Within DFT-PBE, GeN₈Si₅ [Pm] is found to have a formation energy of -0.90 eV per atom.
Within DFT-PBE, intermetallic Ta₂NbCo₉ [P4/mmm] (at 10 GPa) is found to have a density of states within about 0.4 eV of the Fermi level of 1.023 states/eV per atom.
Within PBE+D3(BJ), CdI2-type nickel(IV) oxide (+0.75% biaxial strain in the (0001) plane) (remark: doubtful) is found to have a static dielectric constant of 16.2.
Within DFT-PBE, GeRu₂SiY₂ [Pmn2₁] (+1.5% uniaxial strain along [100], other dimensions held) is found to have a mean distance to the nearest neighbour of 2.645 Å, a shortest distance from Ge to its first shell of neighbours of 2.553 Å and a longest distance from Ge to its first shell of neighbours of 2.607 Å.
Within PET-OMAD-S+D3(BJ) (machine-learned potential), As₂Ga₅P₃ [Imm2] is found to have a volume of 20.5 Å³ per atom.
Hf2TiNbO8 [Cm] was studied in PW91, where its net magnetic moment equals 0.08 μB per atom.
NiPdGe₂ (nickel palladium germanide) [Pmn2₁] (-1.5% biaxial strain in the (001) plane) was studied in DFT-r2SCAN, where its lattice constant a equals 3.467 Å, its lattice constant b equals 5.474 Å, its lattice constant c equals 6.157 Å, its density equals 8.821 g/cm³, its mean distance to the nearest neighbour equals 2.407 Å and its shortest distance from Ni to its first shell of neighbours equals 2.420 Å.
Within DFT-PBEsol, a 2D sheet of cadmium difluoride (CdF₂) is found to have a formation energy of -2.06 eV per atom.
L12 GaPt₃ [Pm3̄m] (-0.75% uniaxial strain along [111]) was studied in DFT-PBEsol, where its lattice constant a equals 3.886 Å, its density equals 18.54 g/cm³, its mean distance to the nearest neighbour equals 2.739 Å, its shortest distance from Ga to its first shell of neighbours equals 2.739 Å, its longest distance from Ga to its first shell of neighbours equals 2.757 Å and its mean transverse strain equals 0.235 %. In the lab, unstrained GaPt3 (γ', AuCu3 type, Pm-3m) shows a = 3.892 Å.
A 2D sheet of CGe₂O₂ (-1.5% biaxial strain in its plane) was studied in PBE0@PBE, where its ionization potential equals 8.80 eV.
Within SevenNet-l3i5+D3(BJ) (machine-learned potential), SnPt₂S₆ (tin platinum sulfide) [P3̄1m] is found to have a volume of 19.7 Å³ per atom.
Within r2SCAN+D3(BJ), BiSbTe₃ [Cm] (remark: doubtful: it includes the strain energy of another functional's geometry) is found to have a formation energy of -0.13 eV per atom.
Within DFT-PBEsol, C14 CaMg₂ is found to have a formation energy of -0.12 eV per atom. Experimentally, it has a formation enthalpy of -39.3 kJ/mol.
Within DFT-HSE06, beta-tritin tetranitride is found to have a computed band gap of 1.38 eV. Measurements on Sn3N4 (Fd-3m) find a band gap of 1.6 eV (powder, soft X-ray absorption and emission spectroscopy).
CoFe3 [P4/mmm] was studied in DFT-PBEsol, where its volume equals 11.0 Å³ per atom.
Mn₃PtRu₂Sb₃ (manganese platinum ruthenium antimonide) [P3m1] was studied in DFT-PBEsol, where its net magnetic moment equals 0.99 μB per atom.